formula  space group  system  functional  result  experiment
SrGa2As2O  No. 160  -  r2SCANh  volume 21.3 Å³/atom  -
orthorhombic SnS  No. 62  temperature: 600, bands: hse06, doping: 19  r2SCAN's bands fitted to HSE06's (with spin-orbit coupling)  band gap of the bands used, in HSE06 with spin-orbit coupling, negative for an overlap 1.16 eV  -
Cs2InGaTe4  I-42m  -  r2SCAN+rVV10  formation energy -0.89 eV/atom  -
KGaBiSb2As  No. 62  -  r2SCAN+rVV10  magnetic moment 0.00 μB/atom  -
LuZrCo4  F-43m  (110) surface, no spin  PBEsol  work function 4.08 eV  -
Mg7SiN6  Ibam  -  r2SCAN  formation energy -0.97 eV/atom  -
MoB2O6  No. 5  -  HSE06  electronic permittivity 2.28; lowest optical vibration at Γ -25 cm⁻¹; highest vibration at Γ, with the longitudinal shift 1506 cm⁻¹  -
Bi2GeS4  No. 166  -  r2SCAN+rVV10  density 6.05 g/cm³; energy above competing phases 68 meV/atom; cohesive energy 3.41 eV/atom  -
RbKBaYSe3I  No. 11  -  r2SCAN  shear modulus 16 GPa; Young's modulus 40 GPa  -
Zn4MnO5  No. 82  temperature: 300  Boltzmann equation in r2SCAN+U  mean width of the phonons, as a share of their frequency, at 300 K by the Boltzmann equation in r2SCAN+U 0.78 %; share of the lattice thermal conductivity that is tunnelling between modes at 300 K by the Boltzmann equation in r2SCAN+U 1.23 %  -
MoO3  No. 99  -  r2SCAN+rVV10  volume 14.0 Å³/atom  MoO3 (Pnma): volume 12.69 Å³/atom (diffraction)
trirutile ZnTa2O6  -  (110)-oriented surface  r2SCAN  ionization potential 7.88 eV  -
Y2Ir3Cu  No. 212  -  r2SCAN  density 13.02 g/cm³; energy above competing phases -33 meV/atom; cohesive energy 6.35 eV/atom; states at Fermi level 0.59 per eV per atom  -
Fe5O6  No. 36  -  r2SCAN+U with independent particles and r2SCAN+U's gap, at long wavelengths  long-wave birefringence by independent particles 0.066; long-wave refractive index by independent particles 2.44  -
NbSn  No. 191  spin-orbit: if heavy  the Boltzmann equation for a metal (r2SCAN, scaled by Ziman's formula, with PBEsol's spin-orbit correction)  phonon-limited resistivity at 77 K by Ziman's formula in r2SCAN, with any correction for spin-orbit coupling 6.68 μΩ cm  -
MgCd3Te4  No. 38  -  HSEsol  theoretical band gap 1.83 eV  -
Tl3CuO2  P21/c  -  r2SCAN+U  density 8.46 g/cm³; energy above competing phases 34 meV/atom  -
Be2As2O7  No. 31  (101)-oriented surface  r2SCAN  surface energy 0.63 J/m2  -
Na4Pt2O  I4/mmm  -  r2SCAN  density 7.47 g/cm³; energy above competing phases 132 meV/atom; cohesive energy 3.28 eV/atom; states at Fermi level 0.25 per eV per atom  -
NbMoO4  P2/c  -  r2SCAN+U  magnetic moment 0.00 μB/atom  -
Nd8Th  No. 139  -  isotropic Eliashberg theory in r2SCAN  superconducting temperature by isotropic Eliashberg theory 5.1 K  -
wurtzite GaSb  P63mc  temperature: 300  r2SCAN  lattice thermal conductivity in its best direction at 300 K by the Boltzmann equation in r2SCAN 30.80 W/(m K); mean lattice thermal conductivity with one isotope of each element at 300 K by the Boltzmann equation in r2SCAN 30.11 W/(m K); share of the heat-carrying phonons' scattering that is by four-phonon collisions at 300 K by the Boltzmann equation in r2SCAN 17.2 %; free path beyond which half of the heat is carried at 300 K by the Boltzmann equation in r2SCAN 322.2 nm; lattice thermal conductivity along a at 300 K by the Boltzmann equation in r2SCAN 30.80 W/(m K); lattice thermal conductivity along b at 300 K by the Boltzmann equation in r2SCAN 30.80 W/(m K)  GaSb (zincblende, F-43m): thermal conductivity 0.35 W/(cm K) (300 K)
YCuZnAs2  No. 156  (01-12)-oriented surface  r2SCAN  surface energy 0.67 J/m2  -
Rb2HfO3  No. 4  -  r2SCAN0  electronic permittivity 2.58; lowest optical vibration at Γ 17 cm⁻¹; highest vibration at Γ, with the longitudinal shift 818 cm⁻¹  -